First-principles data

## orthorhombic BaB₂Se₄ (Cccm)
HSE06 results
calculated E_g^dir: 2.73 eV

## monoclinic LiP₄ (C2/m)
r2SCAN results
average volume per atom: 19.2 Å^3/atom

## cubic ThPo (Pm3̄m)
r2SCAN results
average volume per atom: 30.9 Å^3/atom

## SrHg2O2 (C2/m)
r2SCAN+rVV10 results
formation enthalpy: -1.48 eV atom⁻¹

## Na4Cd3ZnF12 (R3)
r2SCAN results
average volume per atom: 13.7 Å^3/atom

## Sm2CdGe2 (P4/mbm)
PBEsol, quasi-harmonic to first order results
direction-averaged linear CTE at room temperature from PBEsol: 13.3 ×10⁻⁶ K⁻¹
mean linear CTE (300–1000 K, PBEsol): 13.6 ×10⁻⁶ K⁻¹
thermodynamic Gruneisen parameter γ_th from PBEsol at room temperature: 1.75
thermal pressure coefficient αK_T at room temperature (PBEsol): 3.13 MPa/K

## Y3AsS2 (Immm), wavelength: 633, thickness: 200
PBEsol, from the optical spectrum results
ħω_p (Drude): 5.55 eV

## RbAlCl4 (I41/a)
r2SCAN+rVV10 results
average volume per atom: 29.4 Å^3/atom

## trigonal Pb₂CaI₆ (P3̄1m)
r2SCAN+rVV10 results
volumetric mass density: 5.37 g cm⁻³
formation energy with respect to competing phases: 0 meV atom⁻¹
cohesive energy: 3.01 eV atom⁻¹

## hexagonal ZnCaSi (P6̄m2)
r2SCAN results
net spin moment: 0.00 Bohr magnetons per atom

## rhombohedral NaHSe (sodium hydrogen selenide) (R3̄m)
r2SCAN+rVV10 results
formation enthalpy: -0.70 eV atom⁻¹
experiment: NaHSe (II, R-3m): formation enthalpy -116.3 kJ/mol

## Li5Pt6P6 (Im-3m)
r2SCAN results
formation enthalpy: -0.71 eV atom⁻¹

## tetragonal PdYCaH₅ (I4mm)
r2SCAN results
formation enthalpy: -0.63 eV atom⁻¹

## rhombohedral NbFe₂LiO₆ (R3)
r2SCAN+U results
volumetric mass density: 4.84 g cm⁻³
formation energy with respect to competing phases: 60 meV atom⁻¹

## CsLuMo2O8 (P-3m1)
HSE06 results
calculated VBM–CBM gap: 5.58 eV

## hexagonal zinc indium sulfide (P3m1)
HSE06 results
calculated E_g^dir: 1.23 eV
experiment: ZnIn2S4 (hexagonal, P63mc): band gap 2.5 eV (powder, 300 K, UV-Vis diffuse reflectance)

## rhombohedral Cu₄Li₂Na₂S₅ (R3̄m)
r2SCAN results
transparency bandwidth above the lowest plasmon energy: 1.40 eV
bandwidth of hyperbolic dispersion: 1.43 eV
chroma in the L*a*b* color space: 25
lightness in CIE L*a*b* colour space: 37
a* (redness/greenness): 25
b* color value (+ yellow, − blue): -4

## monoclinic RhCuBr₄ (P2/m)
r2SCAN+rVV10 results
average volume per atom: 23.3 Å^3/atom

## CaMg2Bi2 (P63/mmc), compare: structure
LDA results
band gap calculated within the local density approximation: 0.30 eV

## cubic TiB₁₂ (Fm3̄m)
r2SCAN results
net spin moment: 0.00 Bohr magnetons per atom

## cubic PtCa (Pm3̄m)
r2SCAN results
net spin moment: 0.00 Bohr magnetons per atom

## hexagonal RuZrAs
isotropic Eliashberg theory in PBEsol results
T_c (isotropic Migdal–Eliashberg): 14.5 K
experiment: superconducting temperature 12 K

## orthorhombic LiBO₂ (lithium metaborate) (Pna2₁)
PBEsol results
average volume per atom: 7.2 Å^3/atom
experiment: LiBO2 (P21/c): volume 9.26 Å³/atom (diffraction)

## orthorhombic NiK₂P₂ (Cmcm)
r2SCAN+rVV10 results
lowest optical phonon frequency: 89 1/cm
max. Gamma-point phonon frequency (incl. LO/TO splitting): 503 1/cm

## Mg2Zn2Mo5N9 (R3m)
r2SCAN results
average volume per atom: 10.1 Å^3/atom

## wurtzite indium phosphide
HSE06 results
calculated VBM–CBM gap: 1.35 eV
experiment: InP (P63mc): band gap 1.42 eV (nanostructure, 300 K, photoluminescence)

## orthorhombic MoScB₄ (Cmmm)
time-dependent LDA results
energy loss at the strongest EEL peak by time-dependent density functional theory: 22.3 eV

## orthorhombic AlLi₂F₅ (Immm)
PBEsol results
net spin moment: 0.00 Bohr magnetons per atom

## CaCu (P63/mmc), no spin
r2SCAN results
volumetric mass density: 3.23 g cm⁻³
cohesive energy: 3.09 eV atom⁻¹
density of states at the Fermi level: 0.505 per eV per atom
experiment: CaCu (α, Pnma): density 3.52 g/cm³ (X-ray diffraction)

## orthorhombic Tl₂Se₂S (Cmc2₁)
r2SCAN+rVV10 results
formation enthalpy: -0.24 eV atom⁻¹

## Al4Te3SBr4 (P1)
r2SCAN+rVV10 results
formation enthalpy: -0.94 eV atom⁻¹

## orthorhombic SnHfO₄ (P2₁2₁2)
HSE06 results
net spin moment: 0.00 Bohr magnetons per atom